α-PbO2-type tin dioxide [Pbcn, orthorhombic]
functional: HSE06
calculated band gap: 3.05 eV
lab value: SnO2 (Pbcn): band gap 3.74 eV (film, optical transmission)

SnZnCdO4 [Pmc21, orthorhombic]
functional: PBEsol
calculated band gap: 0.73 eV

ordered Ga0.5Al0.5N [P3m1, trigonal], (0001) in-plane biaxial strain of -0.5%
functional: HSE06@PBE
calculated band gap: 4.01 eV

ZnYPO [R-3m, rhombohedral], (10-10) in-plane biaxial strain of +0.8%
functional: PBEsol
calculated band gap: 1.08 eV

AlTlSe2 [I4/mcm, tetragonal], cell parameters taken from TlGaSe2
functional: GW (G₀W₀@PBE)
calculated band gap: 0.97 eV

Al4In3P5As2 [Cm, monoclinic]
functional: HSE06@PBE
calculated band gap: 1.85 eV

HfSn2GeSi2N8 [Cm, monoclinic], uniaxial strain ε = +1.6% along [001]
functional: PBEsol
calculated band gap: 1.04 eV

MoSTe [P63mc]
functional: HSE06@PBE
calculated band gap: 0.91 eV

β-silicon nitride
functional: revPBE
calculated band gap: 4.27 eV
lab value: Si3N4 (γ, spinel, Fd-3m): band gap 5.05 eV

AlInO3 [R3c, rhombohedral], (0001) in-plane biaxial strain of +1%
functional: PBEsol
calculated band gap: 2.12 eV

SnHgEr [F-43m, cubic]
functional: WC
calculated band gap: 0.00 eV

ReWTe4 [Pm, monoclinic]
functional: PBE+rVV10L
calculated band gap: 0.00 eV

half-Heusler lithium zinc nitride, (110) in-plane biaxial strain of +0.8%
functional: GW (G₀W₀@PBE)
calculated band gap: 1.33 eV
lab value: unstrained LiZnN (F-43m): band gap 1.91 eV (at an unstated temperature)

ordered In0.5Al0.5P [P-4m2, tetragonal], uniaxial strain ε = -1% along [001]
functional: GW (G₀W₀@PBE)
calculated band gap: 2.28 eV
lab value: In0.5Al0.5P (zincblende random alloy, F-43m): smallest direct gap 2.6 eV (film, low-temperature optical absorption)

WVGe2Si2 [P4/mmm, tetragonal]
functional: optB88-vdW
calculated band gap: 0.00 eV

ordered In0.5Al0.5P0.5Sb0.5 [R3m, rhombohedral], uniaxial strain ε = +2% along [11-20]
functional: PBE
calculated band gap: 0.00 eV

wurtzite zinc telluride [P63mc, hexagonal], (0001) in-plane biaxial strain of +2.4%
functional: PBE
calculated band gap: 0.92 eV
lab value: ZnTe (P63mc): band gap 2.3 eV (nanostructure, micro-photoluminescence of single nanowires at room temperature)

LiBTe2 [P3m1, trigonal]
functional: HSE06
calculated band gap: 0.00 eV

VNb2TaO10 [Pm, monoclinic]
functional: HSE06
calculated band gap: 3.05 eV

Ag6GeCrS8 [Pm, monoclinic]
functional: PBEsol
calculated band gap: 0.20 eV

ordered Sn0.25Ge0.75O2 [Immm, orthorhombic]
functional: PBEsol
calculated band gap: 1.18 eV

Chevrel-phase PbMo6S8, (0001) in-plane biaxial strain of -3%
functional: PBEsol
calculated band gap: 0.00 eV

ordered Ge0.5Si0.5O2 [C2221, orthorhombic], uniaxial strain ε = +2% along [001]
functional: PBEsol+D3(BJ)
calculated band gap: 4.21 eV

Ir2Ru [Amm2, orthorhombic], cell parameters taken from RuCo2
functional: MS2
remark: doubtful: it relaxed to a cell whose proportions differ from the given one's by over 8%
calculated band gap: 0.00 eV

AgPtRu2 [P3m1, trigonal], at 12 GPa
functional: PBEsol
calculated band gap: 0.00 eV

SnSeS [P1, triclinic], (001) in-plane biaxial strain of +1%
functional: GW (G₀W₀@PBE)
calculated band gap: 1.12 eV
lab value: SnSeS (alloy, P-3m1): band gap 1.59 eV (nanostructure, diffuse reflectance)

Ag5PS4Cl2 [Amm2, orthorhombic], (010) in-plane biaxial strain of +1.6%, no out-of-plane cell relaxation
functional: PBEsol
calculated band gap: 1.14 eV
lab value: unstrained Ag5PS4Cl2 (Amm2): band gap 2.71 eV (powder, UV-vis-NIR diffuse reflectance)

BiBaLi [P-62m, hexagonal], uniaxial strain ε = -1% along [0001]
functional: HSE06@PBE
calculated band gap: 0.98 eV

InAgClBr [Amm2, orthorhombic], uniaxial strain ε = -1% along [100]
functional: LDA (VWN)
calculated band gap: 0.89 eV

Zn3K2P2Br2 [Ima2, orthorhombic], +4.5% [001]/[100] shear strain
functional: HSE06@PBE
calculated band gap: 2.96 eV

Nb7HfN8 [Cmmm, orthorhombic]
functional: r²SCAN+rVV10
calculated band gap: 0.00 eV

ordered Mg0.75Cd0.25O [Pm-3m, cubic], (110) in-plane biaxial strain of +1%
functional: GLLB-SC
calculated band gap: 2.87 eV